Computed values

HSE03 predicts that Sr<sub>2</sub>TaNO<sub>3</sub> [No. 63] ((010) plane strained biaxially by -3.6%, remaining dimensions unchanged) has a calculated E<sub>g</sub> (direct) of 1.685 eV.
hybrid DFT (HSE06) predicts that Cs<sub>2</sub>KZrOBr<sub>5</sub> [No. 107] has a lowest optical phonon frequency at Γ (imaginary shown as negative) of -28.11 cm⁻¹.
HSE06+D3(BJ) predicts that FeAs<sub>2</sub>O [No. 26] (-3.6% strain along the [100] axis, no transverse cell relaxation) has a maximum local spin moment of 3.490 μB.
r2SCAN+D3(BJ) gives Si<sub>4</sub>C<sub>3</sub>Ge [No. 215] ((001) plane strained biaxially by +3%, remaining dimensions unchanged) (remark: doubtful: the k-mesh, or the interpolation on it, may be too coarse) an electronic density of states near the Fermi level (within about 0.2 eV) of 0.091 states/eV per atom.
DFT-LDA predicts that MgCd<sub>2</sub>ZnTe<sub>4</sub> [No. 82] has a calculated E<sub>g</sub> (direct) of 1.189 eV.
DFT (r2SCAN) predicts that NbW3Al4 [Pm] has a volume per atom of 15.6 A^3/atom.
DFT (r2SCAN) gives HfSi [Fm-3m] a volume per atom of 19.1 A^3/atom. Experiment gives HfSi (Pnma) a volume of 16.97 Å³/atom (diffraction).
optB88-vdW gives ZrSn<sub>2</sub>S<sub>6</sub> [No. 148] an electron effective mass of 0.52 m₀.